Calculated properties

Formula	Symmetry	System	Method	Remark	Average volume per atom [Å3/atom]	lab value
Nb2MoRu9	P-3m1	-	GGA-PBEsol	-	14.1	-
Kr	P63/mmc	at 1 gigapascals	r²SCAN+D3(BJ)	-	39.0	-
VW3Si2C6	P3m1	-	GGA-PBEsol	-	11.6	-
YLa3Sb4	Cmmm	-	HSE06 hybrid DFT	-	33.6	-
Zr3HfO	Pm-3m	-	MACE-MPA-0 (machine-learned potential)	-	18.8	-
Pd5GeP	P4/mmm	-	GGA-PBEsol	-	14.6	-
Ru5TaSi4	P4/mmm	at 8 gigapascals	PET-MAD-S 1.6 (machine-learned potential)	-	12.6	-
Au3SbSe4	P-43m	-	SCAN	-	22.5	-
CuZrMg2	P4/mmm	-	SevenNet-0 (machine-learned potential)	doubtful: it relaxed to a cell whose proportions differ from the given one's by over 8%	18.2	-
BeO	P42/mnm	under uniaxial strain of +4.5% in the [100] direction	GGA-PBEsol	-	7.3	unstrained BeO (P42/mnm): volume 6.97 Å³/atom (diffraction)
Na2YSbO4	P2/m	-	GGA-PBEsol	-	13.9	-
InNiRhLi	F-43m	-	r²SCAN+rVV10	-	13.8	-
Ti2LaKO6	Imm2	-	GGA-PBEsol	-	11.8	-
InMn3C	Pm-3m	-	HSE06 hybrid DFT	-	15.1	-
Mo3WTa2	Amm2	-	EAM (force field)	-	16.4	-
AgAsN2	I-42d	-	HSE06 hybrid DFT	-	12.7	-